Computed values

DFT-PBEsol gives BaSrZrNbO6 (space group F-43m) (+1.6% biaxial strain in the (110) plane, other dimensions held) a density of states within about 0.2 eV of the Fermi level of 0.213 states/eV per atom, an energy relative to the unstrained cell of 8.219 meV/atom and a mean in-plane stress, positive in tension of 5.977 GPa.
Measurements on Zn0.75Mg0.25S (alloy, P63mc) find a band gap of 3.95 eV (film, 300 K, optical transmission). HSEsol gives MgZn3S4 (space group P3m1) (+3% biaxial strain in the (0001) plane) a theoretical smallest direct gap of 3.246 eV.
rev-vdW-DF2 gives Mn2P2S3Se3 (space group Cm) (-1% biaxial strain in the (001) plane) a lattice constant a of 6.103 Å, a lattice constant b of 10.58 Å, a lattice constant c of 6.902 Å, a density of 3.940 g/cm³, a mean distance to the nearest neighbour of 2.197 Å and a shortest distance from P to its first shell of neighbours of 2.045 Å.
DFT-PBEsol gives TiSi2O6 (space group C222, No. 21) a hole mass (harmonic mean over directions) of 2.113 m_e.
r²SCAN+rVV10 predicts that Ga2SSe2 (space group P3m1, No. 156) (under 3 GPa pressure) has a density of states within about 0.2 eV of the Fermi level of 0.162 states/eV per atom.
PBE+D3(BJ) predicts that ordered ReMoS3.5Se0.5 (space group P3m1, No. 156) has a volume of 17.2 Å³/atom.
DFT-PBE gives CoZnVGe2 (space group Pmma, No. 51) a volume of 14.6 Å³/atom.
DFT-PBEsol predicts that cadmium gallium oxide spinel ((001) in-plane biaxial strain of +0.5%) has a static permittivity of 11.7.